The (331) surface of Co3Rh (Fm-3m) was studied in r2SCAN, where its surface energy γ equals 2.46 J m⁻².
N4Si2Zr (Cc) was studied in r2SCAN, where its density ρ equals 4.01 g/cm^3, its decomposition energy (negative if stable) equals 129 meV per atom and its atomization energy per atom equals 6.21 eV/atom.
CmFe2 (Fd-3m) was studied in r2SCAN, where its E_f equals 0.04 eV/atom.
Within r²SCAN+rVV10, La2NiS6Sn (P-1) is found to have a density ρ of 5.23 g/cm^3, a decomposition energy (negative if stable) of 46 meV per atom and an atomization energy per atom of 5.04 eV/atom.
Within r²SCAN+U, Ag2CoAlF7 (C2/c) is found to have an E_f of -2.50 eV/atom.
Within r2SCAN, a (013) slab of BCoMn (Pnma) is found to have a WF of 4.58 eV.
magnesium metavanadate (MgV2O6) (C2/m) was studied in r²SCAN+rVV10, where its cell volume per atom equals 10.8 Å3/atom. Experimentally, MgV2O6 (C2/m) has a volume of 11.28 Å³/atom (diffraction).
CuMoNi2 (P4/mmm) was studied in r2SCAN, where its net magnetic moment μ equals 0.00 μ_B/atom.
Within r2SCAN, Ir5Os2Re2Ru3 (Amm2) is found to have a net magnetic moment μ of 0.00 μ_B/atom.
Within r2SCAN, V5GaSb2 (I4/mcm) is found to have an E_f of -0.27 eV/atom.
Mg2O6PY (P-1) was studied in r²SCAN+rVV10, where its cell volume per atom equals 11.9 Å3/atom.
As5LaW2 (P-1) was studied in r²SCAN+rVV10, where its density ρ equals 8.71 g/cm^3, its decomposition energy (negative if stable) equals 89 meV per atom, its atomization energy per atom equals 4.99 eV/atom and its DOS(E_F) equals 0.25 per eV per atom.